SevenNet-l3i5+D3(BJ) (machine-learned potential) gives Y₂GeSiO₇ (C2/m) (C2/m configuration, 0% heteroatomic pairs) a mean atomic volume of 14 Å3/atom. MACE-MPA-0 (machine-learned potential) predicts that CoNi₄Si₁₀ (R-3m) ([0001] axis strained uniaxially by -2.25%) has a mean atomic volume of 13 Å3/atom. PET-OMat-S+D3(BJ) (machine-learned potential) gives ordered W₀.₂₅Mo₀.₇₅S₂ (P6₃/mmc) a mean atomic volume of 18 Å3/atom. PET-OMat-S (machine-learned potential) predicts that CdHg₅S₆ (Pm) has a mean atomic volume of 27 Å3/atom. SevenNet-l3i5 (machine-learned potential) gives GaAl₂Sb₃ (I-4m2) a mean atomic volume of 30 Å3/atom. PET-OMAD-S (machine-learned potential) gives PbZnSeTe (P3m1) a mean atomic volume of 32 Å3/atom. PBEsol gives NiAuSn₈ (C222) (-1.2% isotropic strain within the (100) plane) a mean atomic volume of 23 Å3/atom. revTPSS gives Al₃AsSb₂ (P3m1) (-3% isotropic strain within the (10-10) plane) a mean atomic volume of 26 Å3/atom. LDA gives MoV₃O₈ (C2/m) (remark: doubtful) a mean atomic volume of 10 Å3/atom. PBE gives L12 Pt3Zn (Pm-3m) a mean atomic volume of 15 Å3/atom. When it is measured, the volume is 14.75 Å³/atom (diffraction). PBE+D3 gives hexagonal LuSi₂ (+1.5% isotropic strain within the (0001) plane) a mean atomic volume of 18 Å3/atom. In experiments on unstrained LuSi2 (P6/mmm), the volume is 16.31 Å³/atom (diffraction). PBEsol predicts that Hf₄AlN₃ (P6₃/mmc) (+0.5% isotropic strain within the (0001) plane) has a mean atomic volume of 13 Å3/atom.